Calculations on rhombohedral InGa₃P₂Sb₂ (space group R3m, no. 160) with PET-MAD-S 1.6 (machine-learned potential) yield a formation energy of -0.29 eV per atom.
With PBEsol, we obtain for In2GeSiO7 (space group Cm) (+3.6% biaxial strain in the (001) plane) a volume of 12.9 Å³ per atom.
With PBE+D3(BJ), we obtain for GaVS2Se2 (space group P2/m) a lattice constant a of 5.582 Å, a lattice constant b of 3.281 Å, a lattice constant c of 6.292 Å, a density of 4.939 g/cm³, a mean distance to the nearest neighbour of 2.417 Å and a β of the conventional cell of 90.33 °.
With MACE-MPA-0 (machine-learned potential), we obtain for orthorhombic PZT 50/50 (Pb₂ZrTiO₆) (space group Pmm2, no. 25) (remark: doubtful: it relaxed to a cell whose proportions differ from the given one's by over 8%) a shear modulus (Hill average) of 24.02 GPa, a Young's modulus (Hill average) of 64.01 GPa, a Poisson's ratio (Hill average) of 0.332, a longitudinal speed of sound in a polycrystal of 3.614 km/s, a transverse speed of sound in a polycrystal of 1.811 km/s and an elastic Debye temperature of 246.8 K. In experiments on PbZr0.5Ti0.5O3 (alloy), the shear modulus is 30 GPa (ceramic, sample possibly porous).
Calculations on C40 tantalum disilicide (space group P6₄22, no. 181) with PET-OMat-S (machine-learned potential) yield a volume of 14.7 Å³ per atom. When it is measured, the volume is 14.47 Å³/atom (diffraction).
With vdW-DF-C09, we obtain for trigonal magnesium tin nitride (MgSnN₂) (space group P3m1, no. 156) (at the lattice parameters of MgGeN₂) (remark: without LO-TO splitting) a highest zone-center phonon frequency of 744 cm⁻¹.
With PET-MAD-S 1.6 (machine-learned potential), we obtain for rhombohedral Cs₂TlGaBr₃F₃ (space group R3m, no. 160) a formation energy of -1.81 eV per atom.
With PBEsol, we obtain for rhombohedral Si₂CGe (space group R3m, no. 160) a lattice constant a of 3.507 Å, a lattice constant c of 17.68 Å, a density of 3.726 g/cm³ and a mean distance to the nearest neighbour of 2.040 Å.
With TPSS, we obtain for tetragonal WCo₃PtNi₃ (space group P-4m2, no. 115) a density of states within about 0.2 eV of the Fermi level of 0.929 states/eV per atom, a spin polarisation near the Fermi level of -42.87 % and a largest spin moment on one atom of 1.008 μB.
Calculations on rhombohedral InGaAl₃As₅ (space group R3m, no. 160) (+0.75% biaxial strain parallel to (0001)) with PBE yield a calculated smallest direct gap of 0.300 eV.
Calculations on trigonal YLuO₃ (space group P3m1, no. 156) (+2.4% axial strain along [0001] at fixed cross-section) with GW (G₀W₀@PBE) (remark: doubtful: the result may have an error that comes from the set-up or the analysis) yield a calculated smallest direct gap of 4.438 eV.
With r²SCAN, we obtain for hexagonal ZrTi₅ (space group P-6m2, no. 187) a volume of 18.3 Å³ per atom.
With PBEsol, we obtain for rhombohedral In₄GaP₂As₃ (space group R3m, no. 160) (+0.5% biaxial strain parallel to (11-20)) a lattice constant a of 4.195 Å, a lattice constant c of 51.63 Å, a density of 5.187 g/cm³, a mean distance to the nearest neighbour of 2.547 Å, a shortest distance from P to its first shell of neighbours of 2.502 Å and a longest distance from P to its first shell of neighbours of 2.563 Å.
Calculations on trigonal PbTa₄C₄Sn (space group P3m1, no. 156) with r²SCAN yield a volume of 16.7 Å³ per atom.
With PBE0, we obtain for rhombohedral GaAlNP (space group R3m, no. 160) a calculated band gap of 0.90 eV.
With SevenNet-0 (machine-learned potential), we obtain for trigonal KAlTe₂ (space group P3m1, no. 156) a lowest optical phonon at the zone centre (negative if imaginary) of 31.95 cm⁻¹.
With PBE+D3(BJ), we obtain for trigonal NbMoSe₃Te (space group P3m1, no. 156) a density of 7.152 g/cm³, a mean distance to the nearest neighbour of 2.592 Å, a lattice constant a of 3.389 Å, a lattice constant c of 12.92 Å and a mean distance from the Nb site to its 6 nearest neighbours of 2.669 Å.
Calculations on trigonal MgZnBiI (space group P3m1, no. 156) with SevenNet-0 (machine-learned potential) (remark: doubtful: it relaxed to a cell whose proportions differ from the given one's by over 8%; without LO-TO splitting) yield a highest zone-center phonon frequency of 218 cm⁻¹.
Calculations on orthorhombic TiTaSiGe (space group Pmmm, no. 47) with rev-vdW-DF2 yield a lowest optical phonon at the zone centre (negative if imaginary) of 28.89 cm⁻¹.
Calculations on rutile tin dioxide (-1.5% axial strain in the [001] direction) with CHGNet 0.3.0+D3(BJ) (machine-learned potential) yield an energy relative to the unstrained cell of 1.999 meV/atom and a uniaxial stress, positive in tension of -3.279 GPa.
With r²SCAN, we obtain for monoclinic Cu₂ScAlO₄ (space group C2/m, no. 12) (-1% axial strain in the [010] direction) a longest distance from Cu to its first shell of neighbours of 1.846 Å and a mean transverse strain of 0.193 %.
Calculations on tetragonal TiZrO₄ (space group I-4m2, no. 119) (at the lattice parameters of HfZrO₄) with GW (G₀W₀@PBE) yield a calculated smallest direct gap of 3.679 eV. As measured, unstrained TiZrO4 (alloy, Pbcn) has a band gap of 3.65 eV (diffuse reflectance at room temperature).
With LDA, we obtain for tetragonal Ba₂TiSnO₆ (space group P4/mmm, no. 123) (+1.5% biaxial strain parallel to (001)) a volume of 13.3 Å³ per atom.
Calculations on cubic Si₄GeC₃ (space group P-43m, no. 215) (-3% (001) biaxial strain, out-of-plane dimension fixed) with PET-MAD-S 1.6 (machine-learned potential) yield an energy relative to the unstrained cell of 30.08 meV/atom and a mean in-plane stress, positive in tension of -13.66 GPa.
With PET-OMat-S (machine-learned potential), we obtain for monoclinic In₃BAs₄ (space group Pm, no. 6) (+4.5% axial strain in the [010] direction) a volume of 25.7 Å³ per atom.
With GW (G₀W₀@PBE), we obtain for AlN (space group Fm-3m) a calculated smallest direct gap of 7.157 eV. Experiment gives AlN (F-43m) a smallest direct gap of 5.93 eV (film, spectroscopic ellipsometry).
Calculations on monoclinic MgZn₅O₆ (space group Cm, no. 8) (-3% axial strain in the [100] direction) with PBEsol yield a longest distance from Zn to its first shell of neighbours of 1.988 Å and a mean transverse strain of 1.062 %.
With PBE+D3(BJ), we obtain for hexagonal AlBN₂ (space group P-6m2, no. 187) a lattice constant a of 2.868 Å, a density of 2.246 g/cm³, a mean distance to the nearest neighbour of 1.656 Å, a shortest distance from N to its first shell of neighbours of 1.656 Å and a longest distance from N to its first shell of neighbours of 1.656 Å.
With LDA, we obtain for tetragonal Pb₃ZrTi₂O₉ (space group P4mm, no. 99) (+0.5% axial strain in the [001] direction) a volume of 12.8 Å³ per atom.
With TPSS, we obtain for Pt5Si6 (space group C2/c) (at 6 GPa) a density of states within about 0.4 eV of the Fermi level of 0.317 states/eV per atom.
With r²SCAN+D4, we obtain for tetragonal bismuth oxybromide (-0.75% axial strain in the [100] direction) (remark: doubtful) a hole mass (harmonic mean over directions) of 1.008 m_e.
Calculations on TaRhCo2 (space group P4/mmm) with revPBE yield a volume of 13.2 Å³ per atom.